DFT results

Rb2Au2SeS in Amm2 was studied in HSE, where its volume per atom equals 33.1 Å^3/atom.
Within non-SCC DFTB (tight binding), SiO2 in #14 (biaxially strained by -1.5% in the (100) plane) is found to have a volume per atom of 13.1 Å^3/atom. Measurements on unstrained SiO2 (P3221) find a volume of 12.55 Å³/atom (diffraction).
Within HSE, In7PAs6 in R3m is found to have a volume per atom of 28.1 Å^3/atom.
MgHf3As4 in #221 was studied in HSE, where its volume per atom equals 19.9 Å^3/atom.
Within GGA-PBEsol, TaNbPt2 in #12 (biaxially strained by +1.6% in the (001) plane) is found to have a volume per atom of 16.2 Å^3/atom.
Within MACE-MPA-0 (machine-learned potential), L11 CuNi in R-3m is found to have a volume per atom of 11.4 Å^3/atom.
CsHS3 in #4 was studied in GGA-PBEsol, where its volume per atom equals 26.7 Å^3/atom.
Ta2TiSi2C5 in #156 (biaxially strained by -1.5% in the (11-20) plane) was studied in HSE, where its volume per atom equals 12.1 Å^3/atom.
RbSbO2 in #15 was studied in MACE-MPA-0 (machine-learned potential), where its volume per atom equals 22.3 Å^3/atom.
Within HSE12s, TaMo3 in #71 is found to have a volume per atom of 15.9 Å^3/atom.
Within MACE-MPA-0 (machine-learned potential), LaEr2In in P4/mmm is found to have a volume per atom of 29.9 Å^3/atom.
MoPd5 in P-62m was studied in DFT-LDA, where its volume per atom equals 14.2 Å^3/atom.
brookite TiO2 in #61 was studied in r2SCAN0, where its volume per atom equals 10.5 Å^3/atom. When it is measured, the volume is 10.72 Å³/atom (diffraction).
Within GGA-PBEsol, ZrVB4 in #191 ((2+2) SL) is found to have a volume per atom of 8.8 Å^3/atom.
Pd2CuIn in #139 was studied in GGA-PBEsol, where its volume per atom equals 14.9 Å^3/atom.
Within DFT-LDA, Ga6NP5 in #25 is found to have a volume per atom of 18.1 Å^3/atom.
MgGeP2 in I-42d was studied in GGA-PBEsol, where its volume per atom equals 21.9 Å^3/atom.
Within HSE, W2GaC in #194 is found to have a volume per atom of 13.2 Å^3/atom.
Within GGA-PBEsol, BaIn2O2 in I41/amd is found to have a volume per atom of 22.9 Å^3/atom.
HfTaNbCu in #216 was studied in rSCAN, where its volume per atom equals 17.3 Å^3/atom.
Nb4N5 in #87 (biaxially strained by +1.6% in the (001) plane) was studied in r²SCAN, where its volume per atom equals 11.5 Å^3/atom. When unstrained Nb4N5 (I4/m) is measured, the volume is 11.28 Å³/atom (diffraction).
Within N12, CaCuZn in #74 is found to have a volume per atom of 18.5 Å^3/atom.
As2SSe2 in C2/m was studied in MACE-MPA-0+D3(BJ) (machine-learned potential), where its volume per atom equals 23.8 Å^3/atom.
Ta4WNb in P4/mmm was studied in r²SCAN, where its volume per atom equals 17.6 Å^3/atom.
α-Li2O was studied in optB88-vdW, where its volume per atom equals 8.2 Å^3/atom. When it is measured, the volume is 8.19 Å³/atom (diffraction).
MgCd2Se3 in P63mc was studied in GGA-PBEsol, where its volume per atom equals 27.5 Å^3/atom.
Within MS-PBEl, MoCdInF6 in P312 is found to have a volume per atom of 19.5 Å^3/atom.
Within PET-MAD-S 1.6+D3(BJ) (machine-learned potential), Rb4HCl3 in #65 (at 6 GPa) is found to have a volume per atom of 26.8 Å^3/atom.
Zr4NiCo in #97 was studied in GGA-PBEsol, where its volume per atom equals 17.6 Å^3/atom.
Within DFT-LDA, SnTe3 in #123 is found to have a volume per atom of 30.3 Å^3/atom.
Within r2SCAN+D3(BJ), Zn2BiSbO6 in #148 is found to have a volume per atom of 13.0 Å^3/atom.
TaNb2Si2C5 in P3m1 was studied in MS-PBEl, where its volume per atom equals 12.7 Å^3/atom.